DFT results

r2SCAN+D3(BJ)-ATM predicts that orthorhombic Zr2NbMoS8 (Imm2) has a density of states within about 0.4 eV of the Fermi level of 0.282 states/eV per atom.
PET-OMat-S (machine-learned potential) gives tetragonal MgZn2O3 (I-4m2) (-1% biaxial strain parallel to (110)) a volume of 12.3 Å³/atom.
HSE03 gives monoclinic Zr2OsSi2 (C2/m) a theoretical band gap of 0.00 eV.
r2SCAN gives AuBiTe (C2/c) a shear modulus (Hill average) of 18.08 GPa, a Young's modulus (Hill average) of 45.36 GPa, a Poisson's ratio (Hill average) of 0.254, a longitudinal speed of sound in a polycrystal of 2.341 km/s and a transverse speed of sound in a polycrystal of 1.344 km/s.
PBEsol predicts that rhombohedral Fe4CoAl2 (R-3m) (external pressure of 2 GPa) has a lattice constant a of 3.949 Å, a lattice constant c of 17.25 Å, a density of 7.192 g/cm³ and a mean distance to the nearest neighbour of 2.384 Å.
PET-OMAD-S (machine-learned potential) gives rhombohedral Pb2ZnSnS4 (R-3m) an elastic constant C44 of 32.16 GPa and a Poisson's ratio (Hill average) of 0.408.
PBEsol gives tetragonal ZrCoGe2 (P4/nmm) an elastic constant C33 of 189.7 GPa, an elastic constant C44 of 105.2 GPa, a Poisson's ratio (Hill average) of 0.244, a longitudinal speed of sound in a polycrystal of 5.708 km/s, a transverse speed of sound in a polycrystal of 3.320 km/s and an elastic Debye temperature of 438.7 K.
PBEsol gives cubic YIn3N4 (Pm-3m) (same cell size and shape as ScIn3N4) (remark: doubtful: the gap is so narrow that the bands may be crossed or inverted) a theoretical smallest direct gap of 0.385 eV.
PBEsol predicts that tetragonal SrLa2Te2F4 (I4/mmm) has a theoretical smallest direct gap of 0.589 eV.
LDA predicts that orthorhombic lithium aluminum diselenide (Aem2) has a formation energy of -1.03 eV/atom.
PBEsol gives orthorhombic TiTaCo2Al4 (Pmm2) (+0.75% biaxial strain parallel to (010)) a density of states within about 0.2 eV of the Fermi level of 0.447 states/eV per atom, an energy relative to the unstrained cell of 1.316 meV/atom and a mean in-plane stress, positive in tension of 2.044 GPa.
HSE12s predicts that hcp aluminium (P6_3/mmc) (+1.6% uniaxial deformation along [0001]) has a theoretical band gap of 0.00 eV. Measurements on unstrained Al (Fm-3m) find a band gap of 0 eV (a metal, no gap).
r2SCAN+SOC predicts that monoclinic Cu2Ni3Sn2 (Cm) ([100]–[010] shear strain: +4.5%) has a theoretical band gap of 0.00 eV.
LDA gives tetragonal InGaB2N4 (I-42m) a volume of 9.0 Å³/atom.
PET-OMat-S (machine-learned potential) gives LaTlSeTe (R3m) a bulk modulus of 29 GPa.
PBEsol+SOC gives trigonal Fe5Si (P-3m1) a density of states within about 0.2 eV of the Fermi level of 0.786 states/eV per atom, a largest spin moment on one atom of 2.320 μB and a largest orbital moment on one atom, in size of 0.044 μB.
PBEsol gives monoclinic Co7Sn3 (C2/m) a magnetic moment of 0.57 μB/atom.
PBEsol gives rhombohedral Sc2In2C (R-3m) a formation energy of -0.48 eV/atom.
BEEF-vdW gives rhombohedral Nb2Ru3Sn2 (R3m) (remark: doubtful: the gap is so narrow that the bands may be crossed or inverted) a theoretical smallest direct gap of 0.636 eV.
PBEsol gives ThCr2Si2-type BaRh2As2 (I4/mmm) (+2% uniaxial strain along [001], other dimensions held) a density of states within about 0.2 eV of the Fermi level of 0.640 states/eV per atom, an energy relative to the unstrained cell of 2.330 meV/atom and a uniaxial stress, positive in tension of 1.914 GPa.
WC gives tetragonal Nb5Se4 (I4/m) (+2% biaxial strain parallel to (110)) a density of states within about 0.2 eV of the Fermi level of 0.568 states/eV per atom.
MS-PBEl gives monoclinic VSn2Se6 (C2/m) (+2% uniaxial deformation along [010]) a magnetic moment of 0.13 μB/atom.
r2SCAN predicts that tetragonal ZrPt3 (I4/mmm) has a volume of 16.4 Å³/atom. In experiments on ZrPt3 (Pm-3m), the volume is 15.88 Å³/atom (diffraction).
HISS predicts that orthorhombic YGe3 (Cmcm) (external pressure of 2 GPa) has a theoretical band gap of 0.00 eV.
r2SCAN predicts that MoSi4C5 (R3m) (-1% biaxial strain in the (0001) plane) has a volume of 10.7 Å³/atom.
HSE12s gives α-diiron trioxide (external pressure of 10 GPa) (remark: doubtful: the result may owe much to the strain of another method's geometry) a largest spin moment on one atom of 1.020 μB. Measurements on Fe2O3 (hematite, R-3c) at ambient pressure find an ordered moment of 4.9 μB (for Fe, bulk).
PET-MAD-S 1.6 (machine-learned potential) predicts that HfZrIn6 (P4/nmm) has a formation energy of -0.26 eV/atom.
LAK gives tetragonal Pd5SnP (P4/mmm) a volume of 16.6 Å³/atom.
HSE06+D3 gives rhombohedral GeCl3 (R-3) a volume of 33.1 Å³/atom.
PET-MAD-S 1.6 (machine-learned potential) predicts that Mg3SnSe2Te2 (R3m) has a volume of 25.0 Å³/atom.
PBEsol gives TiP-type HfAs a density of states within about 0.2 eV of the Fermi level of 0.271 states/eV per atom.
LAK gives trigonal MgHg5Te6 (P3m1) (+1.5% strain along the [11-20] axis, no transverse cell relaxation) a theoretical band gap of 0.00 eV.